rhombohedral CdPb3Se2Te2 (space group R3m) by TASK → calculated smallest valence-to-conduction band gap at the same k-point 2.160 eV
cubic F6InKNaRb (space group F-43m) by WC → calculated smallest valence-to-conduction band gap at the same k-point 5.478 eV
rhombohedral In2GaAl2N5 (indium gallium aluminum nitride) (space group R3m), +2% uniaxial strain along [1-100] by OFR2 → calculated smallest valence-to-conduction band gap at the same k-point 0.749 eV
Al4PAs2Sb (space group P-42m), on the lattice of Ga4PAs2Sb by HSE06 hybrid DFT → calculated smallest valence-to-conduction band gap at the same k-point 1.247 eV
trigonal GaAl2P3 (gallium aluminum phosphide) (space group P3m1), at 1.5 GPa by HSE06 hybrid DFT → calculated smallest valence-to-conduction band gap at the same k-point 3.136 eV
rhombohedral LaNbO6PbZn (space group R3) by DFT-LDA → calculated smallest valence-to-conduction band gap at the same k-point 3.088 eV
orthorhombic AlGaNP (space group Pmc21), at 9 GPa by BLYP+D3(BJ) → calculated smallest valence-to-conduction band gap at the same k-point 0.554 eV
beta-BeO, -0.5% uniaxial strain along [001] by r²SCAN0 → calculated smallest valence-to-conduction band gap at the same k-point 10.41 eV; vs measured: unstrained BeO (P63mc): band gap = 10.5 eV (300 K, average over anisotropy)
ZnSe (zinc selenide), -3% uniaxial strain along [001] by PBE0-1/3 → calculated smallest valence-to-conduction band gap at the same k-point 3.616 eV; vs measured: unstrained ZnSe (cubic, F-43m): band gap = 2.6 eV
orthorhombic S3Te4Zn7 (space group Imm2), +3% shear strain between [001] and [100] by r2SCAN meta-GGA → calculated smallest valence-to-conduction band gap at the same k-point 1.127 eV
rhombohedral In3AlAs4 (indium aluminum arsenide) (space group R3m) by HSE06 hybrid DFT → calculated smallest valence-to-conduction band gap at the same k-point 0.791 eV
LaBiGa2O6 (space group Imm2) by RS-DDH+SOC → calculated smallest valence-to-conduction band gap at the same k-point 4.314 eV
rhombohedral InAlN2 (indium aluminum nitride) (space group R3m), +0.8% biaxial strain in the (10-10) plane by evGW0@r²SCAN → calculated smallest valence-to-conduction band gap at the same k-point 1.807 eV; vs measured: Al0.5In0.5N (alloy, wurtzite, P63mc): optical gap = 2.56 eV (film, sputtered on sapphire, degenerate n-type 10^20-10^21 cm-3, Burstein-Moss shifted)
MgSnZn2O4 (space group Pmm2) by HSE06 hybrid DFT → calculated smallest valence-to-conduction band gap at the same k-point 0.331 eV
chalcopyrite MgSiP2 (space group I-42d), -2.25% uniaxial strain along [001], other dimensions held by GLLB-SC → calculated smallest valence-to-conduction band gap at the same k-point 2.259 eV; vs measured: unstrained MgSiP2 (chalcopyrite, I-42d): band gap = 2.34 eV (UV-vis-NIR transmittance)
monoclinic Ge5N8Si (space group Cc) by vdW-DF2 → calculated smallest valence-to-conduction band gap at the same k-point 2.778 eV